Formula, Symmetry, System, Method, Result, experimental value
sodium lead cobalt hydride (NaPbCoH6), F-43m, -, DFT (PBEsol), Hill-averaged Poisson ratio 0.358; longitudinal sound speed in the polycrystalline material 3.415 km/s; isotropic aggregate VS 1.608 km/s; Debye temperature (elastic) 248.9 K, -
intermetallic ScIr2Al, Fm-3m, on the lattice of ScIr2Cd, DFT (PBEsol), Hill-averaged Poisson ratio 0.247; longitudinal sound speed in the polycrystalline material 4.596 km/s; isotropic aggregate VS 2.663 km/s; Debye temperature (elastic) 348.1 K, -
CaSiS3, Pm-3m, -, r2SCAN meta-GGA, Hill-averaged Poisson ratio 0.267; longitudinal sound speed in the polycrystalline material 6.930 km/s; isotropic aggregate VS 3.906 km/s; Debye temperature (elastic) 481.5 K, -
inverse Heusler Fe2CoGe, -, -, DFT-LDA, Hill-averaged Poisson ratio 0.348; longitudinal sound speed in the polycrystalline material 6.232 km/s; isotropic aggregate VS 3.009 km/s; Debye temperature (elastic) 455.0 K, -
Sn3SeTe2, P-3m1, on the lattice of Ge3SeTe2, r2SCAN+rVV10, Hill-averaged Poisson ratio 0.334, -
intermetallic EuPtAl2, R-3m, -, HSE06 hybrid DFT, Hill-averaged Poisson ratio 0.249; longitudinal sound speed in the polycrystalline material 3.942 km/s; isotropic aggregate VS 2.280 km/s; Debye temperature (elastic) 267.6 K, -
intermetallic EuIn2, Imma, -, r2SCAN meta-GGA, Hill-averaged Poisson ratio 0.251; longitudinal sound speed in the polycrystalline material 3.183 km/s; isotropic aggregate VS 1.834 km/s; Debye temperature (elastic) 199.2 K, -
Li9NTe3, Pm-3m, -, DFT (PBEsol), Hill-averaged Poisson ratio 0.199; longitudinal sound speed in the polycrystalline material 4.609 km/s; isotropic aggregate VS 2.826 km/s; Debye temperature (elastic) 362.0 K, -
tin sulfide (SnS2), Fd-3m, -, DFT (PBEsol), Hill-averaged Poisson ratio 0.230; longitudinal sound speed in the polycrystalline material 4.201 km/s; isotropic aggregate VS 2.488 km/s; Debye temperature (elastic) 288.0 K, -
intermetallic TiRhCoTl, I-4m2, on the lattice of TiRhCoCd, r2SCAN meta-GGA, Hill-averaged Poisson ratio 0.364; longitudinal sound speed in the polycrystalline material 5.107 km/s; isotropic aggregate VS 2.360 km/s; Debye temperature (elastic) 325.3 K, -
elpasolite Cs2NaInBr6, -, -, BEEF-vdW, Hill-averaged Poisson ratio 0.256; longitudinal sound speed in the polycrystalline material 2.652 km/s; isotropic aggregate VS 1.518 km/s; Debye temperature (elastic) 149.9 K, -
intermetallic TiWCo6, Fm-3m, -, r2SCAN meta-GGA, Hill-averaged Poisson ratio 0.256; longitudinal sound speed in the polycrystalline material 6.681 km/s; isotropic aggregate VS 3.826 km/s; Debye temperature (elastic) 566.1 K, -
Sc4NO3, Pm-3m, -, vdW-DF-C09, Hill-averaged Poisson ratio 0.225; longitudinal sound speed in the polycrystalline material 9.080 km/s; isotropic aggregate VS 5.412 km/s; Debye temperature (elastic) 804.7 K, -
iron platinum nickel nitride (Fe2PtNiN), P4/mmm, at 10 GPa, HSE06 hybrid DFT, Hill-averaged Poisson ratio 0.299; longitudinal sound speed in the polycrystalline material 5.705 km/s; isotropic aggregate VS 3.056 km/s; Debye temperature (elastic) 455.3 K, -
intermetallic Co2MnGa, P4/mmm, started as P4/mmm (form 2), DFT (PBEsol), Hill-averaged Poisson ratio 0.302; longitudinal sound speed in the polycrystalline material 6.192 km/s; isotropic aggregate VS 3.296 km/s; Debye temperature (elastic) 489.7 K, "Co2MnGa (L21 full Heusler, Fm-3m): Debye temperature 360 K (single crystal, calorimetric, specific heat)"
platinum bromide (PtBr2), Pa-3, on the lattice of PdBr2, DFT-LDA, Hill-averaged Poisson ratio 0.440; longitudinal sound speed in the polycrystalline material 3.674 km/s; isotropic aggregate VS 1.203 km/s; Debye temperature (elastic) 147.5 K, -